DFT results

According to r2SCAN, a (001)-oriented orthorhombic Ta2WGe6 surface (C222, No. 21) (20.1 Å film) has a density of states within about 0.2 eV of the Fermi level of 0.463 states/eV per atom.

At the r2SCAN level, a Cr dopant on a vanadium site in quadruple perovskite CaMn3V4O12 (1 in 8) shows a substitution energy of 0.75 eV.

According to PBEsol, Cu3Au-type VPt3 has a volume of 14.5 Å³ per atom. When VPt3 (Pm-3m) is measured, the volume is 14.49 Å³/atom (diffraction).

At the PBEsol level, the (001) surface of HfS2 (Fd-3m) (7.7 Å film) shows an electron affinity of 5.11 eV.

According to r2SCAN, an O dopant on a F site in scheelite-type lithium scandium tetrafluoride (1 in 16) has a lattice constant a of 4.991 Å, a lattice constant c of 10.03 Å, a mean distance from the doped site to its nearest neighbour of 1.923 Å and a change in volume per atom of 0.601 %.

At the MS0 level, Ge substituting for Sb (site 4 of 6) in In5Al3Sb8 (Amm2) (1 in 16) shows a substitution energy of 0.81 eV.

At the r2SCAN level, a (110)-oriented tetragonal MgSc3Ir2 surface (P4/mmm, No. 123) (6.6 Å film) shows a work function of 3.71 eV.

According to r2SCAN, MnFeZnAl (Pmmm) has a net magnetic moment of 1.37 μB per atom.

At the MACE-MPA-0 (machine-learned potential) level, an Y dopant on a Pt site in MoPt2-type WPt2 (1 in 18) shows a substitution energy of 1.15 eV.

At the DD-RSH-CAM level, a neutral Bi-on-Ac antisite in Na2AcBiSe4 (P2/m) (32-atom cell) shows a calculated widest gap near the Fermi level of 2.222 eV and a calculated gap between filled and empty levels of 2.222 eV.

According to optB88-vdW, tetragonal Sc2AgGa2 (P4/mbm, No. 127) has a density of states within about 0.2 eV of the Fermi level of 0.684 states/eV per atom.

According to PBEsol, a (010)-oriented monoclinic Sn5BiSe6 surface (C2/m, No. 12) (12.4 Å film) has a calculated band gap of 0.00 eV.